- CuCo2Ti2 (space group P4/mbm): HSE06 hybrid DFT ΔHf -0.03 eV per atom
- SnZn5Li6 (space group Immm): AM05 (remark: doubtful: it relaxed to a cell whose proportions differ from the given one's by over 8%) ΔHf -0.12 eV per atom
- Al4In8P6SbAs5 (space group Cm): PET-OMat-S (machine-learned potential) ΔHf -0.29 eV per atom
- Sn3NbS8 (space group P2/m): rVV10 ΔHf -0.62 eV per atom
- Cu4Ag (space group I4/mmm): GAM (remark: doubtful: it includes the strain energy of another functional's geometry) ΔHf 0.11 eV per atom
- Bi2Ba4S (space group I4/mmm): DFT (PBEsol) ΔHf -1.19 eV per atom
- Ga2CuAgTe2Se2 (space group C2): DFT (PBEsol) ΔHf -0.31 eV per atom
- Al4Pd2Sc3 (space group P-6): DFT-LDA (remark: doubtful: it includes the strain energy of another functional's geometry) ΔHf -0.77 eV per atom
- ZnMn2O6 (space group P-31m): vdW-DF-cx (remark: doubtful: it includes the strain energy of another functional's geometry) ΔHf -1.57 eV per atom
- TiTe4 (space group P4/mcc): MACE-MPA-0 (machine-learned potential) ΔHf -0.49 eV per atom
- ZnSr2GeN (space group P21/m): optB88-vdW (remark: doubtful: it includes the strain energy of another functional's geometry) ΔHf -0.67 eV per atom
- RhNbBaAs2 (space group I-4m2): r2SCAN meta-GGA ΔHf -0.94 eV per atom
- CrNaK2H6 (space group Fm-3m): MACE-MPA-0+D3(BJ) (machine-learned potential) ΔHf -0.28 eV per atom
- MoTa (space group C2/m): r2SCAN meta-GGA ΔHf -0.17 eV per atom
- Zr6SiGe5 (space group C2): DFT (PBEsol) ΔHf -0.91 eV per atom
- PtFeTiLi (space group F-43m): PET-OMat-S (machine-learned potential) ΔHf -0.38 eV per atom
- SnCdRb2Te4 (space group I-42m): DFT (PBEsol) ΔHf -0.62 eV per atom
- Co3Fe6Y2Lu (space group R-3m): DFT (PBEsol) ΔHf -0.10 eV per atom
- Tl4CdHgSi2Te8 (space group P-42m): HSE06 hybrid DFT ΔHf -0.32 eV per atom
- In5Ga3Se8 (space group Pm): optB88-vdW (remark: doubtful: it includes the strain energy of another functional's geometry) ΔHf -0.52 eV per atom
- TaSr3N3 (space group Cmcm): r2SCAN meta-GGA ΔHf -1.14 eV per atom
- InAl4Sb5 (space group I-4): DFT (PBEsol) ΔHf -0.11 eV per atom
- cubic NaO3Cl: r2SCAN+D3(BJ) ΔHf -0.78 eV per atom; vs observed: formation enthalpy = -365.8 kJ/mol, or -0.7582 eV/atom (298.15 K, National Bureau of Standards evaluation of thermochemical measurements)
- Cu4Ni2Y (space group I4/mmm): HSE06 hybrid DFT (remark: doubtful: it includes the strain energy of another functional's geometry) ΔHf -0.10 eV per atom